DFT results

Crystal, Space group, System, Theory, Computed lowest direct bandgap [eV], expt.
BiYO3, P3m1, "(11-20) surface, 3.8 Å film", HSE06@PBE, 4.888, "BiYO3 (defective fluorite-type cubic, Fm-3m): smallest direct gap = 3.6 eV (film, spectroscopic ellipsometry and optical transmission)"
trigonal ordered AlSe0.5S0.5, P-3m1, "free-standing 2D crystal, 3 ML", LDA, 2.367, -
monoclinic ordered Sb2S1.5Te1.5, C2/m, "(0 1 0) surface plane, film 8.2 angstroms in thickness", PW91, 1.349, -
MgZrN2, R-3m, "(11-20) surface, 9.7 Å film", HSE06, 2.452, -
wurtzite InAs, P63mc, "(11-20) surface, 10.7 Å film", HSEsol, 1.390, "InAs (wurtzite, P63mc): band gap = 0.48 eV (nanostructure, 10 K, polarized photocurrent spectroscopy)"
hexagonal ordered GaTe0.5Se0.5, P6_3mc, "free-standing 2D crystal, 3 ML", SCAN, 0.933, "GaTe0.5Se0.5 (alloy, monoclinic, C2/m): band gap = 1.8 eV (nanostructure, photoluminescence)"
orthorhombic LiBiCl2Br2, Cmmm, "free-standing 2D crystal, 2 ML", PBE0@PBE, 4.675, -
trigonal Cd3SSeTe, P3m1, "(11-20) surface plane, film 8.7 angstroms in thickness", HSE06, 2.279, -